DFT results

In the lab, Mo3S4 (R-3) shows a volume of 18.99 Å³/atom (diffraction). PET-MAD-S 1.6 (machine-learned potential) gives Mo3S4 (R-3) an average volume per atom of 19.5 A^3/atom. DFT-PBEsol gives NiPt3Te4 (Fmmm) (+2% biaxial strain in the (001) plane) an electronic DOS in a window of about ±0.2 eV centered on the Fermi energy of 0.160 states/eV per atom, a total energy per atom referenced to zero strain of 5.763 meV/atom and a ⟨σ_∥⟩ (tension positive) of 1.914 GPa. BEEF-vdW predicts that TiSc2O (P6_3/mmc) (under biaxial strain of -1% in the (0001) plane) has an electronic DOS in a window of about ±0.2 eV centered on the Fermi energy of 0.915 states/eV per atom, a total energy per atom referenced to zero strain of 2.698 meV/atom and a ⟨σ_∥⟩ (tension positive) of -2.583 GPa. PET-OMat-S (machine-learned potential) predicts that Al2CuRh (P4/mmm) has an incompressibility of 147 GPa. DFT (r2SCAN) predicts that Cd2Cu2Ba2Te5 (C2/m) has an average volume per atom of 31.8 A^3/atom. DFT-PBEsol gives Pd4YBa (F-43m) a reflectance at 589 nm of 53.10 %, a refractive index at a wavelength of 589 nm of 2.961, an absorption index k at 589 nm of 3.093, a refractive index at a wavelength of 193 nm of 1.065 and an absorption index k at 193 nm of 1.739. PET-OMat-S (machine-learned potential) predicts that Zr2Sn (I4/mcm) has a lowest optical phonon frequency at Γ (imaginary shown as negative) of 57.93 cm-1. In experiments on HfSe2 (P-3m1), the band gap is 1.1 eV. HSE06+D3 gives 1T-HfSe2 a calculated electronic band gap of 1.14 eV. LAK predicts that Mo3W3Si2 (R32) (+2% biaxial strain in the (0001) plane, other dimensions held) has an electronic DOS in a window of about ±0.2 eV centered on the Fermi energy of 0.447 states/eV per atom. r2SCAN-L gives VNbTi2O8 (P2/m) (under biaxial strain of +1.5% in the (001) plane) a largest local spin magnetic moment μ_spin of 1.683 μ_B. hybrid DFT (HSE06) gives GeSb2SeTe3 (Pm) (under biaxial strain of -2% in the (001) plane) a calculated electronic band gap of 0.28 eV. MACE-MPA-0 (machine-learned potential) predicts that Sn2Rh (Pnma) has a lowest optical phonon frequency at Γ (imaginary shown as negative) of 44.85 cm-1.